First-principles data

potassium lead chloride (space group P2₁/c) by vdW-DF2 → formation energy from the elements -1.7 eV per atom
FeSb2O4 (space group P42/mbc) by LAK → cell volume per atom 16 Å³ per atom; vs experimental value: volume = 15.58 Å³/atom (diffraction)